DFT results

PET-OMAD-S+D3(BJ) (machine-learned potential) predicts that Zn3GaAlN4 (#9) has a volume of 14 A^3/atom.

PBEsol predicts that phosphorus replacing sulfur (next to 1 Nb and 2 W) in a sheet of NbWS4 (P doping level: 6.25%) has a N(E) within ~0.4 eV of E_F of 0.497 states/eV per atom.

PET-OMat-S+D3(BJ) (machine-learned potential) gives Hf2Se3S (#8) a polycrystalline shear modulus in the Voigt-Reuss-Hill approximation of 27.06 GPa and an E_Hill of 65.59 GPa.

PET-OMat-S (machine-learned potential) predicts that the (11-20) surface of In5P3As2 (R3m) (8.4 Å film) has a surface energy σ of 0.5 J/m2.

PBEsol gives Pt2GeSi (#31) a N(E) within ~0.2 eV of E_F of 0.234 states/eV per atom.

HSE06@PBE predicts that the (110) surface of beta-Y2Si2O7 (#12) (d_slab = 5.4 Å) has a calculated VBM–CBM gap of 5.4 eV.

r2SCAN gives Zn6STe5 (#115) an a-axis length of 4.247 Å and a cell length c of 17.89 Å.

PBE predicts that niobium replacing titanium in FeB-type TiSi (Nb doping level: 6.25%) (remark: doubtful: the average over energy may be far from the value at the Fermi level itself, and can even change the other way) has a N(E) within ~0.4 eV of E_F of 0.422 states/eV per atom.

r2SCAN predicts that a 2D slab of Pt3TeSe5 (remark: doubtful) has a VBM depth below vacuum of 5.6 eV.

LDA predicts that In substituting for Sn in SnGe (F-43m) (6.25% In) has an a-axis length of 6.054 Å, an average distance from the impurity site to the 4 nearest atoms of 2.594 Å and a volumetric strain based on volume per atom of -0.171 %.

r2SCAN gives a neutral niobium vacancy in TiNbC2 (#166) (cell size N_atoms = 28) a N(E) within ~0.4 eV of E_F of 0.243 states/eV per atom.

HSEsol gives Pb2SnGeCl8 (Pm) a calculated VBM–CBM gap of 3.7 eV.

PBE0@PBE predicts that the (110) surface of chalcopyrite AgGaSe2 (#122) (d_slab = 6.3 Å) has a calculated VBM–CBM gap of 2.9 eV. Experiment gives bulk AgGaSe2 (chalcopyrite, I-42d) a band gap of 1.8 eV (298 K).

vdW-DF-C09 predicts that Al substituting for Sc in InScGa2O6 (R3) (1 in 4) (remark: doubtful: it includes the strain energy of another functional's geometry) has a substitutional energy of 1.8 eV.

SevenNet-l3i5 (machine-learned potential) predicts that In substituting for Sn in Sn2GeSiO8 (Cmmm) (1 in 4) has a substitutional energy of 1.4 eV.

rev-vdW-DF2 predicts that InGeSbTe4 (#160) has a N(E) within ~0.4 eV of E_F of 0.316 states/eV per atom.

PBE0@PBE gives 1T-HfSe2 a calculated smallest valence-to-conduction band gap at the same k-point of 2.928 eV. In experiments on it, the smallest direct gap is 2.02 eV (1T, reflectivity).

PBEsol0 gives Cs2RbSn3I9 (#164) (remark: doubtful: it includes the strain energy of another functional's geometry) an enthalpy of mixing ΔH_mix from the Pm-3m end members CsSnI3 and RbSnI3 of -0.058 meV/atom.

PBE predicts that Nb substituting for W in a sheet of WSe2 (25% Nb) has a vacuum work function of 5.3 eV.

LDA predicts that the (010) surface of CoNiSi2 (#26) (d_slab = 5.8 Å) has a vacuum work function of 4.2 eV.

PBE gives MgCdO2 (P4/mmm) a polycrystalline shear modulus in the Voigt-Reuss-Hill approximation of 65.18 GPa, an E_Hill of 168.7 GPa, an enthalpy of mixing ΔH_mix from the Fm-3m end members CdO and MgO of 147.3 meV/atom, a polycrystalline Poisson's ratio ν (Hill average) of 0.294, an aggregate compressional wave velocity V_P of 6.194 km/s and a v_t (polycrystal) of 3.345 km/s.

PBEsol predicts that Zn4Se2TeS (#121) has a reciprocal of the direction-averaged inverse hole effective mass of 0.257 mₑ, a polycrystalline shear modulus in the Voigt-Reuss-Hill approximation of 28.57 GPa, an E_Hill of 74.56 GPa, a highest Γ-point phonon frequency of the simulation cell of 295.8 1/cm, an enthalpy of mixing ΔH_mix from the P-4m2 end members Zn2SeTe and Zn2SeS of 2.230 meV/atom and a polycrystalline Poisson's ratio ν (Hill average) of 0.305.

r2SCAN gives lead replacing indium in InGaSb2 (#156) (1 out of 9) an a-axis length of 4.500 Å, a cell length c of 7.396 Å, an average distance from the impurity site to the 4 nearest atoms of 2.920 Å and a volumetric strain based on volume per atom of 1.105 %.

PBE predicts that Nb3Co8 (C2/m) has a volume of 12 A^3/atom.

PBEsol gives the (11-20) surface of InGaNSb (#156) (d_slab = 7.7 Å) an avg. NN distance r_NN of 2.133 Å, an extent of the slab's atomic coordinates along the surface normal of 7.320 Å and a minimum interatomic distance of 1.853 Å.

PBE predicts that a thin film exposing the (010) face of PdAuSn8 (roughly 12 angstroms thick, using the ordered phase's crystallographic axes, outermost tin atoms replaced by bismuth) (remark: doubtful) has a N(E) within ~0.2 eV of E_F of 0.556 states/eV per atom.

PW91 predicts that lead replacing aluminum in Ga3AlO6 (#146) (1 out of 4) (remark: doubtful: it includes the strain energy of another functional's geometry) has a substitutional energy of 7.6 eV.

PW91 predicts that the (11-20) surface of Ga2CO (#156) (d_slab = 5.0 Å) (remark: doubtful: it includes the strain energy of another functional's geometry) has a surface energy σ of 1.3 J/m2.

RPBE predicts that Fe2CoPt2Mn2Ni (C2/m) (remark: doubtful: it includes the strain energy of another functional's geometry) has an enthalpy of mixing ΔH_mix from the C2/m end members Fe2CoPt2Ni3 and Fe2CoPt2Mn3 of -15.41 meV/atom.

BLYP gives Ge5Si (#156) (remark: doubtful: it includes the strain energy of another functional's geometry) a formation enthalpy of 0.0 eV per atom.

LDA predicts that the (11-20) surface of V2MnCoSb2 (#160) (d_slab = 8.3 Å) (remark: doubtful) has an electron affinity (EA) of 4.3 eV.

r2SCAN gives a (0001) film of Co (about 8 Å thick, with Cu for the outermost Co) a N(E) within ~0.2 eV of E_F of 0.484 states/eV per atom, a degree of spin polarisation around E_F of -39.12 % and a maximum site-projected spin moment of 1.825 μB.